First-principles data

MgSc2GeO6 [P-3m1], +1.6% biaxial strain in the (0001) plane, other dimensions held by rigid-ion Morse (force field) (remark: without LO-TO splitting) → maximum zone-center phonon frequency (no LO-TO splitting) 900 cm^-1
cubic ZrSeTe [F-43m, no. 216] by r2SCAN meta-GGA → ρ 5.506 g/cm3, average nearest-neighbor distance 2.775 Å, lattice parameter a 11.29 Å, average distance from the Zr site to its 6 nearest neighbors 2.810 Å
hexagonal Zr6AuP2 [P-62m, no. 189] by PET-OMat-S (machine-learned potential) → E_f -0.8 eV per atom
CaTiO3 [Imma], on the lattice of CaSnO3 by evGW0@r2SCAN → calculated lowest direct bandgap 3.915 eV; vs measured: unstrained CaTiO3 (orthorhombic perovskite, Pnma): smallest direct gap 3.5 eV (Gamma-Gamma, approximate)
rutile titania by PET-OMAD-S (machine-learned potential) → total energy with respect to the anatase phase 17.47 meV/atom
trigonal Cd6S4SeTe [P3m1, no. 156] by DFT (PBEsol) → V/N 27 Å^3/atom
rhombohedral Zn5S2SeTe2 [R3m, no. 160] by DFT (PBEsol) (remark: without LO-TO splitting) → maximum zone-center phonon frequency (no LO-TO splitting) 324 cm^-1
hexagonal sodium arsenide [P6_3/mmc, no. 194] by DFT (PBEsol) → V/N 25 Å^3/atom; vs measured: volume 25.17 Å³/atom (diffraction)
3R-molybdenum disulphide, ε_[0001] = +3%, uniaxial by HSE06+D3(BJ) → calculated lowest direct bandgap 2.196 eV
orthorhombic NbPd2 [Immm, no. 71] by SevenNet-l3i5 (machine-learned potential) (remark: without LO-TO splitting) → maximum zone-center phonon frequency (no LO-TO splitting) 198 cm^-1
monoclinic BiSb3S4Se2 [Cm, no. 8] by HSE06+D3(BJ) → direction-averaged hole mass m_h (harmonic mean) 0.288 m₀, frequency of the highest optical mode at Γ in the computed cell 284.4 cm^-1
cubic ZrNi4Cu [F-43m, no. 216] by DFT (PBEsol) → direction-averaged Drude plasma frequency 3.702 eV, orientation-averaged ρλ product 11.88 10⁻¹⁶ Ω m², isotropic Poisson ratio (VRH) 0.296, longitudinal sound velocity v_l (polycrystalline) 6.071 km s⁻¹, transverse elastic wave velocity in the polycrystal 3.267 km s⁻¹, Debye temperature from elastic constants 471.9 K
orthorhombic Ag3NbSe2Te2 [Cmm2, no. 35] by DFT (PBEsol) → bulk modulus K 25 GPa
wurtzite indium(III) arsenide [P6_3mc, no. 186], ε_[0001] = +1.6%, uniaxial by vdW-DF2 (remark: without LO-TO splitting) → maximum zone-center phonon frequency (no LO-TO splitting) 183 cm^-1; vs measured: InAs (P63mc): highest zone-centre phonon 217.2 cm⁻¹ (nanostructure, 78 K, Raman scattering)
tetragonal VGeP [I4mm, no. 107] by PET-OMAD-S (machine-learned potential) → E_f -0.4 eV per atom
orthorhombic BaSrAg4Ge2Si2 [Amm2, no. 38], (001) plane strained biaxially by +4.5% by DFT (PBEsol) → lowest zone-centre optic mode frequency (negative when imaginary) 36.60 cm^-1
CuVO3 [Cmcm] by DFT (PBEsol) → V/N 14 Å^3/atom
HfZr2O3 [P-62c] by MACE-MPA-0 (machine-learned potential) → V/N 13 Å^3/atom
tetragonal BaMg2CdGa [I4mm, no. 107] by DFT (PBEsol) → E_f -0.3 eV per atom
chalcopyrite CdSnP2 [I-42d], +3% shear strain between [110] and [001] by DFT (PBEsol) → strain energy per atom 2.883 meV/atom, shear stress σ_s 1.229 GPa
hexagonal BaBr2 [P-62m], +3% uniaxial strain along [1-100], other dimensions held by DFT (PBEsol) → calculated band-gap energy 3.6 eV
tetragonal MgB2GeN4 [I-42m, no. 121], under 8 GPa by r2SCAN meta-GGA → lowest zone-centre optic mode frequency (negative when imaginary) 329.9 cm^-1, one-third of the trace of the high-frequency dielectric tensor 4.966, directionally averaged long-wavelength refractive index 2.228, optical anisotropy Δn (n_e − n_o) 0.097
cubic RhAgCu4 [F-43m, no. 216] by r2SCAN meta-GGA → e-ph coupling constant 0.156, mean free path l_e of conduction electrons at 300 K 16.28 nm
monoclinic Al4AsSbBi2 [P2/m, no. 10], under 1 GPa by r2SCAN meta-GGA (remark: without LO-TO splitting) → maximum zone-center phonon frequency (no LO-TO splitting) 280 cm^-1
monoclinic CaBi2SO3 [Cm, no. 8] by r2SCAN meta-GGA → electron band mass 0.48 m₀
orthorhombic GaAl2As2Sb [Imm2, no. 44], (010) plane strained biaxially by +3.6% by PET-OMAD-S (machine-learned potential) → V/N 26 Å^3/atom
rhombohedral ordered Cs0.5Na0.5H [R3m, no. 160] by B3LYP → calculated lowest direct bandgap 4.015 eV
RbFeSe2 [C2/c], +1.6% biaxial strain in the (010) plane by HSE06 hybrid DFT → lattice parameter a 7.763 Å, lattice parameter b 12.20 Å, lattice parameter c 5.920 Å, ρ 3.842 g/cm3, average nearest-neighbor distance 2.708 Å, minimum first-shell coordination distance d_min of Fe 2.389 Å; vs measured: RbFeSe2 (C2/c): a = 7.476, b = 12.1, c = 5.666 Å (295 K, powder X-ray diffraction, on the paper's own axes)
tetragonal NaMgBiO4 [I-4, no. 82], under 20 GPa by M08-HX → calculated lowest direct bandgap 4.966 eV
cubic Ba2AlSbO6 [Fm-3m, no. 225] by HSE06 hybrid DFT → isotropic Poisson ratio (VRH) 0.247, longitudinal sound velocity v_l (polycrystalline) 6.623 km s⁻¹, transverse elastic wave velocity in the polycrystal 3.841 km s⁻¹, Debye temperature from elastic constants 546.0 K
orthorhombic Cu2In4SbPS4 [C222, no. 21] by r2SCAN meta-GGA → ρ 4.987 g/cm3, average nearest-neighbor distance 2.459 Å, lattice parameter a 5.868 Å, lattice parameter b 16.79 Å, lattice parameter c 5.864 Å, average distance from the S site to its 4 nearest neighbors 2.444 Å
tetragonal Ta4NiCo [I422, no. 97], ε_[001] = +1.5%, uniaxial by r2SCAN meta-GGA → lattice parameter a 6.111 Å, lattice parameter c 4.976 Å, ρ 15.04 g/cm3, average nearest-neighbor distance 2.570 Å, minimum first-shell coordination distance d_min of Co 2.488 Å, first-shell Co bond distance (max.) 2.610 Å